DFT results

| Crystal | Symmetry | Case | Method | Remark | Result | observed |
|---|---|---|---|---|---|---|
| Ta2O5 | Pmm2 | ε_biax = +3.6% in the (001) plane | PBEsol | - | m_e* 0.54 mₑ | - |
| NaLaTi2O6 | Fm-3m | - | MACE-MPA-0 (machine-learned potential) | - | bulk modulus K 190 GPa | - |
| La2ScFeO6 | R-3 | - | PBEsol | doubtful | formation energy from the elements -3.03 eV/atom | - |
| YTiFe2Co2 | Imm2 | - | PBE | doubtful | mass density 7.114 g/cc; nearest-neighbor distance averaged over all atoms 2.562 angstrom; lattice parameter a 4.869 angstrom; unit-cell parameter b 5.098 angstrom; c 6.890 angstrom; average of the 16 shortest interatomic distances from the Ti site 2.932 angstrom | - |
| Ge2N2O | Imm2 | - | PBE | - | bulk modulus K 79 GPa | - |
| MoTeO4 | Cmmm | - | PBEsol | - | mass density 6.274 g/cc; nearest-neighbor distance averaged over all atoms 2.041 angstrom; lattice parameter a 6.798 angstrom; unit-cell parameter b 6.801 angstrom; c 3.292 angstrom; average of the 6 shortest interatomic distances from the Mo site 2.033 angstrom | - |
| WC-type NbN | P-6m2 | - | PBEsol | - | average volume per atom 10.6 A^3/atom | volume = 10.44 Å³/atom (diffraction) |
| Fe3Pt2Co3 | P-4m2 | -1% biaxial strain in the (001) plane | PBEsol | - | density of states N(E) averaged over approximately E_F ± 0.2 eV 0.974 states/eV per atom; spin polarization around the Fermi energy -55.70 %; maximum local spin moment 2.695 μB | - |
| Sc2O2Se | I4/mmm | - | RPBE | - | hole conductivity effective mass (directional harmonic mean) 0.514 mₑ | - |
| Ag2S | Pn-3m | - | HSE06+D4 | - | calculated E_g 2.79 eV | Ag2S (low-temperature monoclinic, P21/c): band gap = 1.0 eV (298 K) |
| W3ReTe8 | P-6m2 | at 1.5 GPa | PBEsol | doubtful | density of states N(E) averaged over approximately E_F ± 0.4 eV 0.285 states/eV per atom | - |
| Si2GeSn | P-4m2 | - | LDA | - | average volume per atom 23.5 A^3/atom | - |
| CaSrSn2Se6 | P4/mmm | - | PBEsol | - | formation energy from the elements -0.63 eV/atom | - |
| Ba2ZrTiO6 | Fm-3m | - | MACE-MPA-0 (machine-learned potential) | - | formation energy from the elements -3.30 eV/atom | - |
| AlB3N3As | P3m1 | under 4 GPa pressure | r2SCAN+rVV10 | - | density of states N(E) averaged over approximately E_F ± 0.2 eV 0.197 states/eV per atom | - |
| SeBr | Aea2 | ε_biax = +1.6% in the (010) plane, all other strains zero | rev-vdW-DF2 | - | hole conductivity effective mass (directional harmonic mean) 1.673 mₑ; strain-induced change in total energy 1.224 meV per atom; mean in-plane stress σ_∥ (positive = tensile) 0.573 GPa | - |